{"formula": "CrMgCs2Cl6", "sg": "C2/m", "xc": "r2SCAN+U+rVV10", "cell volume per atom [Å^3/atom]": 27.5}
{"formula": "ZnZr", "sg": "R-3m", "xc": "r2SCAN meta-GGA", "mass density [g/cm^3]": 7.16, "energy relative to competing phases [meV atom⁻¹]": 24, "E_coh [eV/atom]": 3.88, "density of states at the Fermi level [per eV per atom]": 0.62}
{"formula": "TaKF6", "sg": "Fm-3m", "xc": "HSE06 hybrid DFT", "cell volume per atom [Å^3/atom]": 24.0}
{"formula": "Pb2Cs2S3", "sg": "Cm", "xc": "HSE06 hybrid DFT", "calculated smallest direct gap [eV]": 2.73}
{"formula": "Mn2LaSi2", "sg": "I4/mmm", "xc": "DFT (PBE)", "largest local moment [μ_B]": 1.88, "net magnetization [T]": 0.00, "absolute spin polarisation at the Fermi level [%]": 0.0, "FM stabilisation energy against the most favourable competing order [meV per magnetic atom]": -7, "experimental value": "ordered moment 2.4 μB (for Mn, roughly, the total moment in a canted structure, at 2 K, by neutron diffraction), net moment 0.688 μB/atom (give or take 0.08, the ferromagnetic component of a canted order, at 3 K, by neutron diffraction, on a powder)"}
{"formula": "EuNaCl3", "sg": "R3c", "xc": "r2SCAN+rVV10", "largest local moment [μ_B]": 6.87, "net magnetization [T]": 0.59, "FM stabilisation energy against the most favourable competing order [meV per magnetic atom]": 1}
{"formula": "CaAs2O6", "sg": "P-31m", "xc": "DFT (PBEsol)", "cell volume per atom [Å^3/atom]": 11.5}
{"formula": "LiMg2Sn", "sg": "Fm-3m", "xc": "r2SCAN meta-GGA", "mass density [g/cm^3]": 3.39, "energy relative to competing phases [meV atom⁻¹]": 143, "E_coh [eV/atom]": 2.22, "density of states at the Fermi level [per eV per atom]": 0.47}
{"formula": "MnScSb2O6", "sg": "P-1", "xc": "r2SCAN+rVV10", "mass density [g/cm^3]": 4.74, "energy relative to competing phases [meV atom⁻¹]": 70, "E_coh [eV/atom]": 5.22}
{"formula": "MnBaKO4", "sg": "Pnma", "xc": "r2SCAN+U", "ΔHf [eV/atom]": -2.24}
{"formula": "Mn5Ge3N", "sg": "P63/mcm", "xc": "r2SCAN meta-GGA", "total magnetic moment per atom [Bohr magnetons per atom]": 0.40}
{"formula": "SrCuO2", "sg": "P42/mmc", "xc": "r2SCAN+rVV10", "cell volume per atom [Å^3/atom]": 13.4}
{"formula": "Hf8B3Te6", "sg": "R-3m", "xc": "r2SCAN+rVV10", "ΔHf [eV/atom]": -0.81}
{"formula": "PaThO2Cl5", "sg": "Cmcm", "case": "nonmagnetic calculation", "xc": "r2SCAN meta-GGA", "mass density [g/cm^3]": 4.35, "E_coh [eV/atom]": 5.62}
{"formula": "ordered Zr0.5Ti0.5Fe2", "sg": "P-3m1", "xc": "r2SCAN meta-GGA", "total magnetic moment per atom [Bohr magnetons per atom]": 1.18}
{"formula": "Rb2NaGaAs2", "sg": "Pmma", "xc": "rev-vdW-DF2", "mass density [g/cm^3]": 3.56, "energy relative to competing phases [meV atom⁻¹]": 109, "density of states at the Fermi level [per eV per atom]": 0.16}